Highest zone-center phonon (calculated without LO-TO splitting): theory against experiment

diopside (CaMgSi2O6)
- calculated, HSE06: 1073 cm⁻¹
- calculated, PBEsol: 1044 cm⁻¹
- calculated, LDA: 1063 cm⁻¹
- measured: 1074 cm⁻¹ (powder, FTIR absorption peak)

K4ZnP2 (R-3m)
- calculated, PBEsol: 413.5 cm⁻¹
- calculated, PBE: 394.6 cm⁻¹
- calculated, r2SCAN: 418.7 cm⁻¹
- measured: 415 cm⁻¹ (powder, far-infrared absorption)

perovskite KMgF3
- calculated, PBE: 427.5 cm⁻¹
- calculated, PBEsol: 468.6 cm⁻¹
- calculated, HSE06: 443 cm⁻¹
- measured: 456.7 cm⁻¹ (single crystal, infrared reflectivity at room temperature)

cubic ZnSe
- calculated, LDA: 218.9 cm⁻¹
- calculated, PBE0: 203 cm⁻¹
- calculated, r2SCAN: 204 cm⁻¹
- measured: 205 cm⁻¹ (zinc blende, powder, 300 K, Raman scattering)
- measured: 207 cm⁻¹ (zincblende, Raman scattering)